LDA run on δ′-NbN (space group P63/mmc) finished: volume = 10.3 Å³ per atom [experiment: volume = 10.55 Å³/atom (diffraction)]
r2SCAN run on K₄H₂ClBr (space group P2/m), at a pressure of 8 GPa finished: longest distance from K to its first shell of neighbours = 2.984 Å, change in volume = -25.91 %